Crystal; Symmetry; System; observed; Functional; Result
HfGeSi4N8; Pm; (001) biaxial strain, ε = -1.2%; -; HSE06@PBE; theoretical band-gap energy 4.10 eV
Th2BiN2; I4/mmm; -; -; SCAN; near-Fermi-level density of states (DOS, window half-width ≈ 0.2 eV) 0.163 states/eV per atom
AgIn; P3m1; +1.6% uniaxial deformation along [0001], cell otherwise fixed; -; SCAN; "average Fermi velocity 9.713 10⁵ m/s; ΔE vs. the undeformed cell 1.280 meV atom⁻¹; uniaxial stress σ (positive in tension) 1.527 GPa"
hcp Ni; P63/mmc; at 4.5 GPa; Ni (Fm-3m) at ambient pressure: saturation moment per atom 0.6 μB (bulk value); PBEsol; net magnetization 0.63 Bohr magnetons per atom
Pt3PdGeSi3; Pm; (001) biaxial strain, ε = +1.6%; -; r2SCAN; average volume per atom 15.6 Å3/atom
ordered In0.5Ga0.5Se; -; free-standing 2D crystal, in-plane uniaxial ε = -0.8%, ⊥ shortest lattice translation; -; PET-OMat-S (machine-learned potential); "ΔE vs. the undeformed cell 0.330 meV atom⁻¹; 2D uniaxial stress σ (positive in tension) -0.398 N/m"
La2ScAlO6; C2/m; (100) plane strained biaxially by +3%, remaining dimensions unchanged; -; LDA; electron band mass 0.92 m₀
ordered Zn0.5Hg0.5La2Se4; I-4; (001) biaxial strain, ε = +1%; -; PET-OMat-S (machine-learned potential); average volume per atom 32.7 Å3/atom
Pr-123 (Ba2PrCu3O7); -; -; volume 13.70 Å³/atom (diffraction); CHGNet 0.3.0 (machine-learned potential); average volume per atom 14.1 Å3/atom
hexagonal tungsten mononitride; P-6m2; -; volume 10.23 Å³/atom (diffraction); WC; average volume per atom 10.2 Å3/atom
Pb4MgSnTe6; P-3m1; on the lattice of Pb4CdSnTe6; -; MACE-MPA-0 (machine-learned potential); "Voigt–Reuss–Hill shear modulus 20.13 GPa; E_VRH 51.32 GPa; elastic constant C11 60.98 GPa; elastic constant C12 22.95 GPa; elastic constant C13 28.69 GPa; elastic constant C33 59.80 GPa"
B2 ScAl; Pm-3m; (111) biaxial strain, ε = +4.5%; -; PBE; average volume per atom 21.0 Å3/atom